compound, symmetry, case, method, remark, total magnetic moment per atom [μB/atom], experimental value
tetragonal silver indium iron telluride AgInFe2Te4, "I-42m, no. 121", "(001) biaxial strain, ε = -1.5%", DFT-PBEsol, -, 0.00, -
Pt3PdFe3, R3, on the lattice of Co3PdFe3, DFT (LDA), -, 0.85, -
Cs2CoTi2O6, C2221, -, DFT-r2SCAN, -, 0.27, -
tetragonal potassium chromium fluoride K3CrF7, "P4/mbm, no. 127", -, PBE+U, -, 0.18, -
orthorhombic Lu-Y-Fe compound Lu2YFe, "Pnma, no. 62", -, DFT-PBE, -, 0.00, -
L12 FePd3, Pm-3m, +1.6% biaxial strain in the (110) plane, DFT-PBE, -, 1.07, "unstrained FePd3 (Cu3Au type, Pm-3m): saturation moment per atom 1 μB (approximate value)"
cubic manganese chromium oxide MnCr2O4, "Fd-3m, no. 227", -, DFT-PBEsol, not the ground state, 1.57, saturation moment per atom 0.1714 μB (net low-temperature moment based on neutron diffraction)
TiVO4, Pc, "+1.5% uniaxial strain along [001], other dimensions held", LDA+U, -, 0.17, -
iron bromide FeBr2, -, "two-dimensional crystal, isotropic in-plane strain of +2%", DFT-PBEsol, -, 1.33, -
Sr2MnGa2O6, Cmce, -, DFT-r2SCAN, -, 0.45, -
K3MoBr6, Fm-3m, -, PW91, -, 0.30, -
iridium ruthenium chloride IrRuCl6, -, "two-dimensional crystal, uniaxial Δa/a_0 = +2% at fixed transverse dimensions, with a the shortest lattice vector", DFT-PBEsol, -, 0.12, -